Computed values

1. AlN: PBEsol lowest zone-center optical phonon frequency (negative if imaginary) 235.7 cm-1, relative permittivity εr (electronic contribution, averaged over directions) 4.531, directionally averaged long-wavelength refractive index 2.129, extraordinary minus ordinary refractive index 0.054; vs measured: electronic permittivity 4.6, refractive index 2.15 (infrared)
2. calcite-type GaBO₃, +3% biaxial strain in the (0001) plane: PET-OMat-S (machine-learned potential) volume per atom 9 Å³ per atom; vs measured: unstrained GaBO3 (R-3c): volume 8.53 Å³/atom (100 K, diffraction)
3. Mn₃CuZn₄ (space group #229): SevenNet-0 (machine-learned potential) modulus of rigidity (Hill average) 18.52 GPa, Hill Young's modulus EH 51.29 GPa, Poisson's ratio (Hill) 0.385
4. Ni₂ZnC (space group #225): PBEsol formation energy from the elements 0.8 eV/atom
5. PtFe₃ (space group #123): PW91 magnetic moment per atom 2.1 μB/atom; vs measured: PtFe3 (Cu3Au (L1_2) type, ordered, Pm-3m): saturation moment per atom 2.2 μB (extrapolated to 0 K, magnetization)
6. SnPbSSe (space group #6): r2SCAN conduction-band effective mass 0.22 mₑ
7. ZrTaSi₂ (space group #11): PBEsol shortest Ta–X distance (X in the first shell) 2.626 Å, longest center-to-vertex distance in the Ta coordination polyhedron 2.794 Å
8. PbCd₃S₄ (space group #160): PET-MAD-S 1.6 (machine-learned potential) volume per atom 28 Å³ per atom
9. FeBN₂ (space group #187): rVV10 formation energy from the elements 0.0 eV/atom
10. Cd₂PI (space group #160), -1% biaxial strain in the (0001) plane: LDA (remark: without LO-TO splitting) highest-frequency Γ mode without LO–TO splitting 308 cm-1
11. CdMnTe₂ (space group #164), -3% uniaxial strain along [0001]: LDA magnetic moment per atom 1.0 μB/atom
12. CdZnO₂ (space group #156), +2.4% biaxial strain in the (0001) plane: PBEsol a-axis lattice constant 3.454 Å, c lattice constant 5.488 Å, crystallographic density Dx 6.144 g cm⁻³, average nearest-neighbor distance ⟨dNN⟩ 2.027 Å, shortest Zn–X distance (X in the first shell) 1.946 Å, longest center-to-vertex distance in the Zn coordination polyhedron 2.057 Å
13. talmessite (Ca₂MgH₄As₂O₁₀): MACE-MPA-0 (machine-learned potential) bulk modulus K 76 GPa
14. Ba₃HfTi₂O₉ (space group #8), -2.25% biaxial strain in the (001) plane, other dimensions held: PBE theoretical bandgap 2.2 eV
15. SrHfP2 (space group R-3m), at 0.5 GPa: PBEsol volume per atom 22 Å³ per atom
16. Cu₄In (space group #187): PBE+D4 theoretical bandgap 0.0 eV
17. In4NPAs2 (space group Pm): PET-OMAD-S (machine-learned potential) lowest zone-center optical phonon frequency (negative if imaginary) 37.41 cm-1
18. spinel MgGa2O4 (space group Fd-3m), +2% biaxial strain in the (001) plane: PBE theoretical direct gap Eg,dir 2.926 eV
19. PbMnCl₂I₂, sheet, +4.8% biaxial strain in its plane: PBEsol ionization energy 6.0 eV
20. WSeS (space group P-6m2): rev-vdW-DF2 theoretical direct gap Eg,dir 1.477 eV; vs measured: WSeS (alloy, P63/mmc): optical gap 1.77 eV (1 layer, micro-photoluminescence peak)
21. TiMoS₃Se (space group #156): LDA (remark: without LO-TO splitting) highest-frequency Γ mode without LO–TO splitting 451 cm-1
22. Zn₅S₂Se₂Te (space group #160), +0.8% biaxial strain in the (0001) plane: Stillinger-Weber (force field) volume per atom 23 Å³ per atom
23. TaAl (space group #123), +2% uniaxial strain along [001]: PET-OMat-S (machine-learned potential) lowest zone-center optical phonon frequency (negative if imaginary) 208.2 cm-1
24. W₂S₃Se (space group #187), P-6m2 order with 15% unlike pairs: rev-vdW-DF2 volume per atom 19 Å³ per atom